Simulation summary

Q: What does MACE-MPA-0 (machine-learned potential) give for trigonal In3PAsSb [P3m1]?
A: The single-crystal elastic constant C44 is 16.00 GPa, the ν_H is 0.331, the estimated Vickers hardness (empirical correlation) is 2.845 GPa, the isotropic aggregate V_P is 3.799 km/s, the polycrystalline shear wave velocity is 1.911 km/s and the Debye temperature Θ_D from the average sound velocity is 203.8 K.

Q: What does MACE-MPA-0 (machine-learned potential) give for CaTi2Pb2 [P4/nmm] (remark: doubtful: it relaxed to a cell whose proportions differ from the given one's by over 8%)?
A: The single-crystal elastic constant C44 is 20.98 GPa.

Q: What does PET-OMat-S (machine-learned potential) give for trigonal B3PAsSb [P3m1]?
A: The single-crystal elastic constant C44 is 95.65 GPa, the ν_H is 0.167, the estimated Vickers hardness (empirical correlation) is 15.75 GPa, the isotropic aggregate V_P is 7.290 km/s, the polycrystalline shear wave velocity is 4.611 km/s and the Debye temperature Θ_D from the average sound velocity is 616.9 K.

Task: estimate the DFT (r2SCAN) result for cubic HgY [Pm-3m].
Answer: single-crystal elastic constant C44 41.14 GPa, ν_H 0.313, isotropic aggregate V_P 3.498 km/s, polycrystalline shear wave velocity 1.826 km/s and Debye temperature Θ_D from the average sound velocity 206.8 K

Q: What does SevenNet-0+D3(BJ) (machine-learned potential) give for InS [P63/mmc]?
A: The single-crystal elastic constant C44 is 8.28 GPa and the ν_H is 0.314.

Task: estimate the DFT (PBEsol) result for LuAl3C3 [P63/mmc].
Answer: single-crystal elastic constant C44 154.8 GPa, ν_H 0.168, isotropic aggregate V_P 7.965 km/s, polycrystalline shear wave velocity 5.031 km/s and Debye temperature Θ_D from the average sound velocity 719.4 K

Q: What does MACE-MPA-0 (machine-learned potential) give for tetragonal La3CoAl2O9 [P4/mmm]?
A: The single-crystal elastic constant C44 is 111.5 GPa, the ν_H is 0.259, the isotropic aggregate V_P is 6.798 km/s, the polycrystalline shear wave velocity is 3.879 km/s and the Debye temperature Θ_D from the average sound velocity is 572.6 K.

Q: What does SevenNet-l3i5 (machine-learned potential) give for rhombohedral InAl3AsSb3 [R3m]?
A: The single-crystal elastic constant C44 is 15.02 GPa, the ν_H is 0.339, the estimated Vickers hardness (empirical correlation) is 2.568 GPa, the isotropic aggregate V_P is 3.985 km/s, the polycrystalline shear wave velocity is 1.968 km/s and the Debye temperature Θ_D from the average sound velocity is 211.5 K.

Q: What does MACE-MPA-0 (machine-learned potential) give for rhombohedral Mn2ZrTiO6 [R3]?
A: The single-crystal elastic constant C44 is 41.74 GPa, the ν_H is 0.352, the isotropic aggregate V_P is 6.774 km/s, the polycrystalline shear wave velocity is 3.233 km/s and the Debye temperature Θ_D from the average sound velocity is 469.9 K.

Task: estimate the DFT (PBEsol) result for tetragonal ScGaN2 [P4/mmm] (remark: doubtful).
Answer: single-crystal elastic constant C44 150.5 GPa, ν_H 0.225, isotropic aggregate V_P 8.328 km/s, polycrystalline shear wave velocity 4.962 km/s and Debye temperature Θ_D from the average sound velocity 747.4 K

Q: What does PET-OMat-S (machine-learned potential) give for In2Ga3As3Bi2 [R3m]?
A: The single-crystal elastic constant C44 is 10.53 GPa, the ν_H is 0.370, the isotropic aggregate V_P is 2.975 km/s, the polycrystalline shear wave velocity is 1.349 km/s and the Debye temperature Θ_D from the average sound velocity is 146.3 K.

Q: What does DFT (PBEsol) give for AuCu3-type ScPd3?
A: The single-crystal elastic constant C44 is 96.68 GPa, the ν_H is 0.315, the isotropic aggregate V_P is 5.174 km/s, the polycrystalline shear wave velocity is 2.690 km/s and the Debye temperature Θ_D from the average sound velocity is 360.8 K.

Q: What does DFT (PBEsol) give for Au [Fm-3m]?
A: The single-crystal elastic constant C44 is 38.34 GPa, the ν_H is 0.430, the isotropic aggregate V_P is 3.326 km/s, the polycrystalline shear wave velocity is 1.165 km/s and the Debye temperature Θ_D from the average sound velocity is 152.6 K.
When Au (Fm-3m) is measured, the C44 is 42.4 GPa (fcc, single crystal, 300 K), the Poisson's ratio is 0.42 (hard drawn), the longitudinal speed of sound is 3.24 km/s (polycrystal, 295 K), the transverse speed of sound is 1.19 km/s (polycrystal) and the Debye temperature is 165 K (low-temperature value).

Q: What does PET-OMat-S (machine-learned potential) give for rhombohedral GdB3C3 [R3m]?
A: The single-crystal elastic constant C44 is 54.16 GPa.

Task: estimate the MACE-MPA-0 (machine-learned potential) result for rhombohedral InAlO3 [R3c].
Answer: single-crystal elastic constant C44 84.39 GPa, ν_H 0.269, isotropic aggregate V_P 6.954 km/s, polycrystalline shear wave velocity 3.909 km/s and Debye temperature Θ_D from the average sound velocity 590.3 K

Q: What does DFT (PBEsol) give for rock-salt NbC [Fm-3m]?
A: The single-crystal elastic constant C44 is 170.7 GPa, the ν_H is 0.228, the isotropic aggregate V_P is 8.755 km/s, the polycrystalline shear wave velocity is 5.195 km/s and the Debye temperature Θ_D from the average sound velocity is 770.1 K.
Measurements on it find a C44 of 150 GPa (rock salt, single crystal), a Poisson's ratio of 0.21 (fcc) and a Debye temperature of 637 K (NaCl type, 298 K, diffraction, X-ray Debye-Waller factors).

Task: estimate the MACE-MPA-0 (machine-learned potential) result for tetragonal Fe9CoPd2 [P4/mmm].
Answer: single-crystal elastic constant C44 109.2 GPa, ν_H 0.329, isotropic aggregate V_P 5.668 km/s, polycrystalline shear wave velocity 2.860 km/s and Debye temperature Θ_D from the average sound velocity 410.6 K

Task: estimate the PET-OMat-S (machine-learned potential) result for rhombohedral AgCu3Al [R3m].
Answer: single-crystal elastic constant C44 33.36 GPa, ν_H 0.363, isotropic aggregate V_P 4.588 km/s, polycrystalline shear wave velocity 2.127 km/s and Debye temperature Θ_D from the average sound velocity 297.3 K

Task: estimate the SevenNet-l3i5 (machine-learned potential) result for hexagonal close-packed Ti.
Answer: single-crystal elastic constant C44 23.98 GPa, ν_H 0.431, isotropic aggregate V_P 5.547 km/s, polycrystalline shear wave velocity 1.928 km/s and Debye temperature Θ_D from the average sound velocity 252.0 K
In the lab, it shows a C44 of 46.5 GPa (α (hcp), single crystal, 298 K), a Poisson's ratio of 0.33 (α (hcp), 293 K), a longitudinal speed of sound of 6.16 km/s (polycrystal), a transverse speed of sound of 3.1 km/s (iodide titanium crystal bar) and a Debye temperature of 426 K (α, hcp).

Q: What does DFT (LDA) give for hexagonal GaP [P-6m2]?
A: The single-crystal elastic constant C44 is 9.59 GPa and the ν_H is 0.310.
In experiments on GaP (F-43m), the Poisson's ratio is 0.31 (single crystal).

Q: What does SevenNet-l3i5+D3(BJ) (machine-learned potential) give for InGa2As3 [P63mc]?
A: The single-crystal elastic constant C44 is 21.24 GPa, the ν_H is 0.307, the estimated Vickers hardness (empirical correlation) is 3.752 GPa, the isotropic aggregate V_P is 4.088 km/s, the polycrystalline shear wave velocity is 2.156 km/s and the Debye temperature Θ_D from the average sound velocity is 246.1 K.

Q: What does MACE-MPA-0 (machine-learned potential) give for trigonal GaInAsBi [P3m1]?
A: The single-crystal elastic constant C44 is 14.42 GPa, the ν_H is 0.333, the isotropic aggregate V_P is 3.207 km/s, the polycrystalline shear wave velocity is 1.605 km/s and the Debye temperature Θ_D from the average sound velocity is 169.8 K.

Task: estimate the EAM (force field) result for Fe2CoPt5Ni2 [P4mm].
Answer: single-crystal elastic constant C44 89.64 GPa

Task: estimate the PET-OMat-S (machine-learned potential) result for rhombohedral HfVCSi [R3m].
Answer: single-crystal elastic constant C44 38.36 GPa, ν_H 0.352, isotropic aggregate V_P 5.333 km/s, polycrystalline shear wave velocity 2.546 km/s and Debye temperature Θ_D from the average sound velocity 356.9 K